Computed values

At the revPBE level, Cs6CoZnCl10 (I-42m) (-1.6% uniaxial strain along [110]) shows a maximum spin magnetic moment on a single atom of 2.432 Bohr magnetons. According to PBE, tetragonal manganese(II) orthosilicate (I4̄2m) (remark: not the ground state) has a maximum spin magnetic moment on a single atom of 4.818 Bohr magnetons. Measurements on Mn2SiO4 (tephroite, Pnma) find an ordered moment of 2.56 μB (single crystal, for Mn, 20 K, M1 site, antiferromagnetic component, in applied magnetic field, polarized neutron diffraction). According to HSE06, tetragonal BFN (P4/mmm) has a maximum spin magnetic moment on a single atom of 4.233 Bohr magnetons. According to r²SCAN, rhombohedral GaSc₃Cu₂O₈ (R3̄m) (+3% biaxial strain parallel to (112̄0), zero out-of-plane strain) has a maximum spin magnetic moment on a single atom of 0.680 Bohr magnetons, an E_strained − E_unstrained of 22.43 meV/atom and an average in-plane stress (σxx + σyy)/2 (tensile > 0) of 3.313 GPa. At the r²SCAN level, orthorhombic barium manganese tetrafluoride (Cmc2₁) shows a maximum spin magnetic moment on a single atom of 4.600 Bohr magnetons. In the lab, it shows an ordered moment of 4.8 μB (for Mn, neutron diffraction). According to PBE+U, tetragonal CrBa₃O₄F (I4/mcm) has a maximum spin magnetic moment on a single atom of 2.840 Bohr magnetons. According to r²SCAN, tetragonal MnLi₆O₅ (I4mm) has a maximum spin magnetic moment on a single atom of 2.800 Bohr magnetons. At the PBE+U level, trigonal NiMgLiF₆ (P3̄1c) shows a maximum spin magnetic moment on a single atom of 2.340 Bohr magnetons. At the LAK level, cubic IrSrBa₂O₆ (Fm3̄m) shows a maximum spin magnetic moment on a single atom of 1.790 Bohr magnetons. According to LDA, Cs2MnS2 (Ibam) has a maximum spin magnetic moment on a single atom of 4.051 Bohr magnetons. At the PBE+U level, trigonal Cr₂TlLi₃F₁₂ (P3̄) shows a maximum spin magnetic moment on a single atom of 2.910 Bohr magnetons. According to PBE+U, ScNiO3 (Pnma) has a maximum spin magnetic moment on a single atom of 1.790 Bohr magnetons. At the LDA+U level, alpha-Fe2O3 (R-3c) (+4.5% biaxial strain in the (0001) plane) (remark: doubtful: the run may have ended in a false, metastable or unconverged electronic or spin state) shows a maximum spin magnetic moment on a single atom of 4.127 Bohr magnetons. When unstrained Fe2O3 (hematite, R-3c) is measured, the ordered moment is 4.9 μB (for Fe, bulk). According to PBE+U, trigonal VCrO₂F₄ (P3₁) has a maximum spin magnetic moment on a single atom of 2.180 Bohr magnetons. At the r²SCAN level, monoclinic CrLiGe₂O₆ (C2/c) shows a maximum spin magnetic moment on a single atom of 2.870 Bohr magnetons. In experiments on CrLiGe2O6 (P21/c), the ordered moment is 2.33 μB (for Cr). At the PBE+U level, trigonal Mn₆Sr₂BaO₁₂ (P3) shows a maximum spin magnetic moment on a single atom of 4.010 Bohr magnetons.